Ag2Se (I4/m) / r2SCAN / V/N: 28.0 Å³/atom [experimental value: Ag2Se (P212121): volume = 19.80 Å³/atom (diffraction)]
Cu3Si4O10(OH)2 (P-1) / r2SCAN+U+rVV10 / V/N: 10.7 Å³/atom
PdTe2 (Fd-3m) / r2SCAN / V/N: 28.6 Å³/atom [experimental value: PdTe2 (P-3m1): volume = 23.90 Å³/atom (113 K, diffraction)]
AlBO3 (C2/c, monoclinic) / r2SCAN / V/N: 11.0 Å³/atom [experimental value: AlBO3 (R-3c): volume = 7.91 Å³/atom (diffraction)]
CuPtMo2S6 (C2/m) / r2SCAN+rVV10 / V/N: 17.4 Å³/atom
GaCuCl4 (I-4, tetragonal) / r2SCAN / V/N: 25.1 Å³/atom [experimental value: GaCuCl4 (P-42c): volume = 24.90 Å³/atom (288 K, diffraction)]
WTeSe (Cm) / r2SCAN+rVV10 / V/N: 23.4 Å³/atom
Zn3Ag2O4 (Pna21, orthorhombic) / r2SCAN / V/N: 12.9 Å³/atom
Ba4TiAs4 (P-43n) / r2SCAN / V/N: 34.4 Å³/atom [experimental value: volume = 33.94 Å³/atom (diffraction)]
S6O18 (P-1) / r2SCAN+D4 / V/N: 13.6 Å³/atom [experimental value: S6O18 (Pna21): volume = 14.49 Å³/atom (diffraction)]
UAu2Te6 (C2/m, monoclinic) / r2SCAN+rVV10 / V/N: 27.8 Å³/atom
AlPtSr (P-6m2, hexagonal) / r2SCAN / V/N: 24.9 Å³/atom
W3Se5S5 (P21, monoclinic) / r2SCAN+rVV10 / V/N: 22.7 Å³/atom
Sr2YAlO5 (P21/c) / r2SCAN / V/N: 14.7 Å³/atom
Nb4TiTe2S6 (P-1, triclinic) / r2SCAN / V/N: 19.9 Å³/atom
ordered CdSn0.5Si0.5As2 (I-4, tetragonal) / r2SCAN+rVV10 / V/N: 25.8 Å³/atom
Al2InAs3 (I-42d, tetragonal) / r2SCAN+rVV10 / V/N: 24.3 Å³/atom
Re9W3Zr4 (Pm-3m, cubic) / r2SCAN / V/N: 16.3 Å³/atom
Co2FeMnY2Si4 (P-4m2, tetragonal) / r2SCAN / V/N: 14.9 Å³/atom
ZrFeSn2 (Pmma) / r2SCAN / V/N: 20.3 Å³/atom
CdNaOF (P4/mmm, tetragonal) / r2SCAN / V/N: 12.8 Å³/atom
AlNiCo3Si3 (P1, triclinic) / r2SCAN / V/N: 10.9 Å³/atom
BiSc3Te6 (Fdd2) / r2SCAN+rVV10 / V/N: 31.4 Å³/atom
Au3SeF (P-1, triclinic) / r2SCAN+rVV10 / V/N: 18.9 Å³/atom
BeZnMgO3 (P6322, hexagonal) / r2SCAN / V/N: 9.1 Å³/atom
AlSr2SbO5 (P4/nmm, tetragonal) / r2SCAN / V/N: 16.1 Å³/atom
W7Ag26O34 (C2, monoclinic) / HSE06 / V/N: 16.3 Å³/atom
Hf4Pd (I4/mmm) / PBEsol / V/N: 19.9 Å³/atom
Co5TeO7 (P21, monoclinic) / r2SCAN+U+rVV10 / V/N: 12.7 Å³/atom
W2S5 (P3, trigonal) / r2SCAN+rVV10 / V/N: 19.0 Å³/atom
CuSrS2O6 (P21/m, monoclinic) / r2SCAN / V/N: 15.5 Å³/atom
pyrite-type PtSb2 (Pa-3), no spin / r2SCAN+rVV10 / V/N: 22.6 Å³/atom [experimental value: PtSb2 (Pa-3): volume = 22.28 Å³/atom (diffraction)]